| Formula | Symmetry | System | Method | Remark | E_f [eV per atom] | observed |
|---|---|---|---|---|---|---|
| Sn₄S₅Se₃ | Cm, monoclinic | - | GGA-PBEsol | - | -0.4 | - |
| NbTaGa₆ | C2/m, monoclinic | - | LDA | doubtful: it includes the strain energy of another functional's geometry | -0.3 | - |
| HfZrS4 | P-1 | - | PET-OMat-S+D3(BJ) (machine-learned potential) | - | -1.7 | - |
| MoVS2Se2 | P3m1 | - | PBE+D3(BJ) | - | -0.8 | - |
| MoPtSe₄ | P6̄m2, hexagonal | - | r²SCAN | doubtful: it includes the strain energy of another functional's geometry | -0.3 | - |
| Zr₃GeO₈ | Pmmm, orthorhombic | - | GGA-PBEsol | - | -3.0 | - |
| CuGaTe₂ | I4₁/amd, tetragonal | - | GGA-PBE | - | 0.0 | CuGaTe2 (I-42d): formation enthalpy -168.2 kJ/mol |
| SnSSe | P3m1, trigonal | - | PBE+D3(BJ) | - | -0.4 | - |
| LuAlO₃ | R32, rhombohedral | - | MACE-MPA-0 (machine-learned potential) | - | -3.4 | - |
| CdSb₄Te₇ | P3̄m1, trigonal | - | rVV10 | - | -0.2 | - |
| CaGa2 | P6/mmm | started as P-3m1 | GGA-PBEsol | - | -0.5 | CaGa2 (P63/mmc): formation enthalpy -116 kJ/mol (give or take 0.05, at 298 K, by liquid-gallium solution calorimetry) |
| rock-salt TiN | Fm3̄m, cubic | - | GGA-PBEsol | - | -2.0 | formation enthalpy -337.6 kJ/mol (osbornite, 298 K) |
| Si3GeTa2 | F222 | - | PET-OMat-S (machine-learned potential) | - | 0.2 | - |
| GeTaCSn | P3m1, trigonal | - | GGA-PBE | doubtful: it includes the strain energy of another functional's geometry | 0.5 | - |
| SrTiO3 | P4mm | - | LDA | - | -3.6 | SrTiO3 (perovskite, Pm-3m): formation enthalpy -397 kcal/mol (298 K) |
| In₂HfNbSi₂ | P3̄m1, trigonal | - | GGA-PBE | - | 0.1 | - |